A Cl substitutional on Te (site 1 of 4) in NbWSe2Te2 (P3m1) (1 of 12 replaced) was studied in PBE+D3(BJ), where its unit-cell parameter a equals 3.420 Å, its c-axis length equals 26.18 Å, its doped-site bond distance d_avg, averaged over the 3 nearest neighbours equals 2.490 Å and its relative change in mean atomic volume equals -1.324 %. ordered Mg0.5Zn0.5O (Pmmm) was studied in DFT-PBEsol, where its unit-cell parameter a equals 3.005 Å, its length of lattice vector b equals 4.240 Å and its c-axis length equals 8.993 Å. A Ba substitutional on Rb (site 1 of 2) in Rb2CaSnCl6 (R3) (1 of 6 replaced) was studied in DFT-PBE, where its unit-cell parameter a equals 7.902 Å, its c-axis length equals 18.30 Å, its doped-site bond distance d_avg, averaged over the 6 nearest neighbours equals 3.195 Å and its relative change in mean atomic volume equals 0.357 %. Ti2Mo2CN (Imm2) was studied in DFT-PBEsol, where its unit-cell parameter a equals 4.179 Å, its length of lattice vector b equals 4.201 Å, its c-axis length equals 8.367 Å, its ρ equals 7.091 g/cm³, its ⟨dNN⟩ equals 2.030 Å and its shortest interatomic distance equals 1.989 Å. A Ge substitutional on In in ScInO3 (R32) (1 of 8 replaced) was studied in DFT-PBE, where its unit-cell parameter a equals 5.435 Å, its c-axis length equals 14.64 Å, its doped-site bond distance d_avg, averaged over the 6 nearest neighbours equals 2.182 Å and its relative change in mean atomic volume equals -0.528 %. KNdTe2 (R-3m) was studied in DFT-PBEsol, where its unit-cell parameter a equals 4.545 Å, its c-axis length equals 24.25 Å, its ρ equals 5.035 g/cm³, its ⟨dNN⟩ equals 3.230 Å and its shortest interatomic distance equals 3.141 Å. Experiment gives KNdTe2 (R-3m) a = 4.578 Å (single crystal, single-crystal X-ray diffraction). A Ru substitutional on Co (6-fold site) in Ti4Co7Ge6 (Im-3m) (doped with 7.14% ruthenium) was studied in DFT (LDA), where its unit-cell parameter a equals 7.519 Å, its doped-site bond distance d_avg, averaged over the 6 nearest neighbours equals 2.411 Å and its relative change in mean atomic volume equals 1.286 %. A substitutional In dopant in body-centered cubic tantalum metal (1 of 32 replaced) was studied in DFT-PBE, where its unit-cell parameter a equals 3.325 Å, its doped-site bond distance d_avg, averaged over the 8 nearest neighbours equals 2.944 Å and its relative change in mean atomic volume equals 0.487 %.